We ran MACE-MPA-0 (machine-learned potential) on the point defect Co_Rh in Mg₂RhAl₃ (R3̄m) (1 in 4) and found that its substitutional energy is 1.4 eV. We ran r2SCAN+D3(BJ) on a 2D slab of Hf₂Zr₃Se₄Te₆ (Cm) (1 layer) and found that its mean density of states in a window of roughly ±0.2 eV centred on E_F is 0.157 states/eV per atom. When the point defect S_O (site 2 of 3) in barium indate (Ima2) (1 in 20) is calculated with hybrid DFT (HSE06), the computed widest band gap in the vicinity of the Fermi level is 2.115 eV and the computed electronic gap between occupied and empty levels is 2.115 eV. As measured, Ba2In2O5 (Ima2) has an optical gap of 2.94 eV (at an unstated temperature, by diffuse reflectance spectroscopy, on a polycrystal). We ran DFT (r2SCAN) on MgV₂O₄ (I4₁/amd) and found that its maximum spin magnetic moment on a single atom is 1.559 Bohr magnetons. Measurements on MgV2O4 (I41/amd) find an ordered moment of 0.7 μB (for V, neutron diffraction). We ran r2SCAN+D3(BJ)-ATM on a 2D slab of In₂Ga₂Se₃Te (Pm) (1 layer) and found that its cleavage energy E_cl is 0.1 J/m^2. We ran hybrid DFT (HSE06) on monoclinic lanthanum tantalate and found that its computed widest band gap in the vicinity of the Fermi level is 4.999 eV and its computed electronic gap between occupied and empty levels is 4.999 eV. We ran DFT (r2SCAN) on the (110) facet of antimony oxysulfide (Cmc2₁) (3.7 Å film) (remark: doubtful: it includes the strain energy of another functional's geometry) and found that its surface energy per unit area is 0.2 J/m^2. We ran SevenNet-l3i5 (machine-learned potential) on BaPbZr2O6 (R3) and found that its arithmetic mean of the Voigt and Reuss shear moduli is 29.72 GPa, its VRH-averaged elastic modulus E is 77.67 GPa, its highest Gamma-point phonon wavenumber of the calculated cell is 624.8 cm⁻¹, its mixing energy relative to PbZrO₃ and BaZrO₃ in the R3̄ structure is -0.329 meV/atom, its Poisson's ratio (Voigt–Reuss–Hill average) is 0.307 and its v_L (polycrystal) is 4.143 km s⁻¹. When the point defect B_C in cadmium oxalate (P2₁/c) (1 in 8) is calculated with r2SCAN+D4 (remark: doubtful), the computed widest band gap in the vicinity of the Fermi level is 1.721 eV. We ran DFT (r2SCAN) on a neutral Cu interstitial in ScCuSnS3 (P21/m) (36-atom cell) and found that its maximum host-atom displacement is 0.850 Å. We ran DFT (r2SCAN) on the (001) facet of Ca₂BN₂F (Pnma) (5.0 Å film) and found that its electron affinity χ is 2.2 eV. When a 2D slab of Mo₂VSe₆ (Cm) (1 layer) is calculated with BEEF-vdW, the maximum spin magnetic moment on a single atom is 0.734 Bohr magnetons. We ran hybrid DFT (HSE06) on Si substituting for Ga (site 1 of 2) in Cs3GaP2 (P21/c) (1 in 8) (remark: doubtful: it includes the strain energy of another functional's geometry) and found that its substitutional energy is 0.6 eV. We ran AM05 on Sc₄Al₂As₅Se (P1) (remark: doubtful: it includes the strain energy of another functional's geometry) and found that its mixing energy relative to Sc₆As₅Se and Al₆As₅Se in the C2/m structure is 90.64 meV/atom. When the (112̄0) facet of CsScS₂ (R3m) (5.7 Å film) is calculated with DFT (PBEsol), the surface energy per unit area is 0.5 J/m^2. When a sheet of Ga2SnI6 (R3) (2 layers) is calculated with rVV10, the electron affinity χ is 4.1 eV.